Relaxed structures from a DFT study of Te on C's site in C (Fd-3m)

They can include metastable forms and reference structures, such as a clean host or a free molecule. Learned potentials proposed many of the starting structures, and made any amorphous part.

A periodic cell (C127Te), relaxed in HSE06 with forces of up to 0.16 eV/Å left:
128
Lattice="7.1195 -7.1195 0 7.1195 0 7.1195 0 -7.1195 7.1195" pbc="T T T"
C 3.124 -2.236 1.333
C 4.857 -3.946 1.36
C 1.475 -0.58 1.476
C 6.469 -5.455 1.662
C 3.987 -4.875 2.243
C 2.216 -3.116 2.229
C 7.566 -8.487 2.263
C 5.731 -6.602 2.312
C 6.674 -7.54 3.136
C 8.457 -5.768 3.143
C 3.103 -3.998 3.12
C 1.323 -2.242 3.138
C 4.887 -2.216 3.111
C 3.124 -0.438 3.132
C 4.857 -5.758 3.172
C 6.681 -3.944 3.175
C 7.558 -10.231 4.007
C 9.336 -8.453 4.012
C 5.784 -8.444 4.011
C 3.995 -6.663 4.018
C 7.566 -6.662 4.023
C 2.216 -4.888 4.002
C 5.774 -4.873 4.037
C 3.995 -3.111 4.007
C 6.681 -2.279 4.839
C 4.857 -0.464 4.842
C 6.674 -9.336 4.901
C 4.893 -7.556 4.901
C 8.456 -7.558 4.905
C 3.124 -5.784 4.882
C 6.673 -5.775 4.909
C 10.246 -5.785 4.903
C 1.323 -3.98 4.876
C 4.887 -4.007 4.903
C 8.461 -4.005 4.9
C 3.103 -2.224 4.894
C 7.566 -11.974 5.751
C 5.784 -10.226 5.793
C 9.335 -10.225 5.785
C 11.106 -8.467 5.771
C 4.006 -8.45 5.787
C 7.563 -8.447 5.791
C 2.253 -6.663 5.75
C 5.783 -6.669 5.792
C 9.351 -6.672 5.791
C 4 -4.893 5.789
C 7.568 -4.895 5.791
C 5.774 -3.141 5.769
C 6.469 -0.767 6.352
C 1.475 -5.643 6.538
C 6.674 -11.101 6.698
C 4.893 -9.336 6.681
C 8.456 -9.333 6.68
C 3.118 -7.56 6.677
C 6.676 -7.558 6.679
C 10.244 -7.562 6.675
C 4.894 -5.782 6.678
C 8.462 -5.783 6.679
C 12.048 -5.802 6.698
C 3.124 -3.986 6.681
C 6.673 -4.013 6.67
C 10.246 -4.008 6.681
C 4.857 -2.276 6.654
C 8.457 -2.247 6.664
C 12.85 -8.537 7.497
Te 7.346 -13.791 7.567
C 9.372 -11.974 7.559
C 5.731 -11.924 7.636
C 3.995 -10.219 7.575
C 7.566 -10.214 7.575
C 11.114 -10.242 7.559
C 2.253 -8.487 7.574
C 5.783 -8.446 7.568
C 9.351 -8.446 7.566
C 4.003 -6.671 7.567
C 7.567 -6.671 7.567
C 11.14 -6.671 7.567
C 5.783 -4.896 7.565
C 9.351 -4.896 7.568
C 7.566 -3.127 7.558
C 12.049 -7.54 8.436
C 6.674 -2.241 8.436
C 8.457 -11.095 8.47
C 6.673 -9.328 8.463
C 10.246 -9.334 8.453
C 4.894 -7.559 8.455
C 8.462 -7.559 8.454
C 3.118 -5.781 8.456
C 6.675 -5.784 8.454
C 10.244 -5.779 8.458
C 4.893 -4.005 8.453
C 8.456 -4.009 8.454
C 11.126 -12.011 9.346
C 9.355 -10.217 9.349
C 12.903 -10.235 9.34
C 4 -8.449 9.344
C 7.568 -8.447 9.343
C 11.144 -8.442 9.338
C 5.783 -6.672 9.342
C 9.351 -6.67 9.342
C 7.563 -4.895 9.342
C 9.372 -13.798 9.383
C 7.555 -11.909 9.448
C 5.774 -10.201 9.364
C 10.242 -11.118 10.238
C 8.461 -9.337 10.233
C 12.023 -9.336 10.232
C 6.673 -7.567 10.224
C 10.246 -7.557 10.23
C 4.893 -5.785 10.233
C 8.456 -5.784 10.229
C 6.674 -4.005 10.232
C 11.115 -13.799 11.115
C 9.355 -12.009 11.139
C 12.903 -12.017 11.123
C 7.569 -10.231 11.126
C 11.133 -10.231 11.126
C 5.774 -8.468 11.097
C 9.355 -8.453 11.114
C 7.566 -6.679 11.11
C 12.023 -11.125 12.021
C 10.242 -9.343 12.014
C 8.457 -7.574 11.991
C 6.674 -5.802 11.997
C 12.851 -13.859 12.821
C 7.555 -8.552 12.805
C 11.144 -12.019 12.915
C 9.355 -10.244 12.904

A periodic cell (C127Te), relaxed in DD-RSH-CAM with forces of up to 0.15 eV/Å left:
128
Lattice="7.1195 -7.1195 0 7.1195 0 7.1195 0 -7.1195 7.1195" pbc="T T T"
C 3.124 -2.236 1.333
C 4.858 -3.947 1.36
C 1.475 -0.581 1.478
C 6.471 -5.458 1.66
C 3.987 -4.875 2.243
C 2.216 -3.117 2.229
C 7.566 -8.487 2.264
C 5.731 -6.602 2.312
C 6.674 -7.54 3.136
C 8.456 -5.768 3.143
C 3.103 -3.998 3.119
C 1.323 -2.242 3.138
C 4.887 -2.215 3.111
C 3.124 -0.437 3.133
C 4.858 -5.758 3.171
C 6.682 -3.944 3.174
C 7.558 -10.231 4.007
C 9.336 -8.453 4.013
C 5.783 -8.444 4.011
C 3.995 -6.662 4.018
C 7.565 -6.662 4.024
C 2.216 -4.888 4.001
C 5.774 -4.873 4.036
C 3.995 -3.111 4.007
C 6.681 -2.278 4.84
C 4.858 -0.464 4.843
C 6.674 -9.336 4.901
C 4.893 -7.556 4.901
C 8.456 -7.558 4.905
C 3.124 -5.785 4.881
C 6.674 -5.775 4.909
C 10.246 -5.785 4.903
C 1.323 -3.98 4.876
C 4.887 -4.007 4.903
C 8.461 -4.005 4.9
C 3.103 -2.224 4.895
C 7.565 -11.974 5.75
C 5.783 -10.226 5.793
C 9.336 -10.225 5.784
C 11.106 -8.467 5.771
C 4.006 -8.45 5.787
C 7.563 -8.447 5.791
C 2.252 -6.663 5.75
C 5.783 -6.669 5.792
C 9.351 -6.672 5.792
C 4 -4.893 5.789
C 7.568 -4.895 5.791
C 5.774 -3.141 5.769
C 6.471 -0.764 6.354
C 1.475 -5.642 6.536
C 6.674 -11.101 6.698
C 4.893 -9.336 6.681
C 8.456 -9.333 6.68
C 3.118 -7.56 6.677
C 6.676 -7.558 6.68
C 10.245 -7.562 6.675
C 4.894 -5.782 6.678
C 8.462 -5.783 6.679
C 12.049 -5.802 6.698
C 3.124 -3.986 6.681
C 6.673 -4.014 6.67
C 10.246 -4.008 6.681
C 4.858 -2.276 6.654
C 8.456 -2.247 6.664
C 12.85 -8.536 7.497
Te 7.348 -13.791 7.567
C 9.372 -11.974 7.558
C 5.731 -11.925 7.636
C 3.995 -10.219 7.575
C 7.565 -10.214 7.575
C 11.114 -10.242 7.558
C 2.252 -8.487 7.575
C 5.783 -8.446 7.568
C 9.351 -8.446 7.566
C 4.003 -6.671 7.567
C 7.567 -6.671 7.567
C 11.14 -6.671 7.567
C 5.783 -4.896 7.565
C 9.351 -4.896 7.568
C 7.565 -3.128 7.558
C 12.049 -7.539 8.435
C 6.674 -2.241 8.436
C 8.456 -11.094 8.47
C 6.674 -9.328 8.463
C 10.246 -9.334 8.452
C 4.894 -7.559 8.455
C 8.462 -7.559 8.454
C 3.118 -5.782 8.456
C 6.676 -5.784 8.454
C 10.245 -5.779 8.458
C 4.893 -4.005 8.453
C 8.456 -4.009 8.454
C 11.125 -12.011 9.346
C 9.355 -10.217 9.349
C 12.903 -10.235 9.34
C 4 -8.449 9.344
C 7.568 -8.447 9.343
C 11.144 -8.442 9.338
C 5.783 -6.672 9.341
C 9.351 -6.67 9.342
C 7.563 -4.895 9.342
C 9.372 -13.798 9.383
C 7.553 -11.91 9.447
C 5.774 -10.201 9.364
C 10.241 -11.118 10.238
C 8.461 -9.337 10.233
C 12.023 -9.336 10.232
C 6.673 -7.567 10.224
C 10.246 -7.557 10.23
C 4.893 -5.785 10.233
C 8.456 -5.784 10.228
C 6.674 -4.005 10.232
C 11.115 -13.799 11.115
C 9.355 -12.009 11.139
C 12.903 -12.017 11.122
C 7.568 -10.231 11.126
C 11.133 -10.231 11.126
C 5.774 -8.468 11.097
C 9.355 -8.452 11.114
C 7.565 -6.679 11.11
C 12.023 -11.125 12.021
C 10.241 -9.343 12.014
C 8.456 -7.574 11.99
C 6.674 -5.802 11.997
C 12.851 -13.859 12.822
C 7.553 -8.551 12.806
C 11.144 -12.019 12.915
C 9.355 -10.244 12.904
